Calculated properties

In experiments on WSSe (P3m1), the optical gap is 1.89 eV (film, 1 layer, 4 K, reflectance contrast and photoluminescence). Within PBE0@PBE, a neutral Se vacancy (site 2 of 4) in WSSe (space group Pm) (24-atom cell) is found to have a calculated widest gap near the Fermi level of 1.449 eV and a calculated gap between filled and empty levels of 1.449 eV. A neutral In-on-Al antisite (site 4 of 5) in Al5 As6 In1 (space group P3m1) (48-atom supercell) was studied in r2SCAN+rVV10, where its calculated widest gap near the Fermi level equals 1.294 eV and its calculated gap between filled and empty levels equals 1.294 eV. Zn substituting for In (site 1 of 4) in In4TeSe2S (space group P3m1) (1 in 16) was studied in PBE+D3(BJ), where its calculated widest gap near the Fermi level equals 0.364 eV and its calculated gap between filled and empty levels equals 0.000 eV. Within r2SCAN, a two-dimensional crystal of P1 Sb4 Te5 (two widely spaced dopants) is found to have a calculated widest gap near the Fermi level of 0.919 eV and a calculated gap between filled and empty levels of 0.000 eV. In experiments on GeS0.25Se0.75 (alloy, Pnma), the band gap is 1.27 eV (nanostructure, diffuse reflectance). Within HSEsol, Al at the Ge position (site 3 of 4) in Ge4 S1 Se3 (space group Pm) (on 1 of 16 sublattice sites) is found to have a calculated widest gap near the Fermi level of 0.573 eV, a calculated gap between filled and empty levels of 0.573 eV, a net spin moment of the cell of 1 μB and a largest spin moment on one atom of 0.179 μB. Within HSE06+D4, a neutral Zn-on-Mg antisite (site 1 of 2) in Mg3 O5 Zn2 (space group R-3m) (40-atom supercell) is found to have a calculated widest gap near the Fermi level of 4.053 eV and a calculated gap between filled and empty levels of 4.053 eV. When Al0.40Ga0.60As (alloy, F-43m) is measured, the band gap is 1.92 eV (film, 296 K, band-edge photoluminescence peak energy, composition by AES). Within PBEsol, Sn substituting for Al (site 2 of 2) in Al2Ga3As5 (space group Cm) (1 in 6) is found to have a calculated widest gap near the Fermi level of 0.222 eV and a calculated gap between filled and empty levels of 0.000 eV. Experiment gives undoped ZnAl2Se4 (I-4) a band gap of 3.52 eV (13 K, optical energy gap). A neutral Al vacancy (site 1 of 2) in ZnAl2Se4 (space group I-4) (35-atom cell) was studied in PBE, where its calculated widest gap near the Fermi level equals 0.471 eV and its calculated gap between filled and empty levels equals 0.412 eV. Experiment gives Si0.8Ge0.2 (alloy, amorphous) an optical gap of 1.62 eV (film, hydrogenated (a-Si1-xGex:H), glow discharge). Within vdW-DF-cx, P at the Si position (site 1 of 8) in Ge1 Si4 (space group Cm) (on 1 of 24 sublattice sites) is found to have a calculated widest gap near the Fermi level of 0.441 eV and a calculated gap between filled and empty levels of 0.000 eV. Al at the Pb position (site 3 of 5) in O15 Pb5 Ti2 Zr3 (space group Cm) (on 1 of 5 sublattice sites) was studied in r2SCANh, where its calculated widest gap near the Fermi level equals 1.616 eV, its calculated gap between filled and empty levels equals 1.496 eV, its net spin moment of the cell equals 1 μB and its largest spin moment on one atom equals 0.100 μB. Ga at the Sn position in C5 Si4 Sn1 (space group P3m1) (on 1 of 7 sublattice sites) was studied in PBE (remark: doubtful: the moment doesn't fit the electron count, so bands are partly filled on this k-mesh), where its calculated widest gap near the Fermi level equals 0.597 eV and its calculated gap between filled and empty levels equals 0.000 eV. A neutral native S interstitial in β-NaS ((0001)-oriented, in-plane biaxial strain of +1%, supercell size 32 atoms) was studied in PBE, where its calculated widest gap near the Fermi level equals 1.352 eV and its calculated gap between filled and empty levels equals 1.352 eV.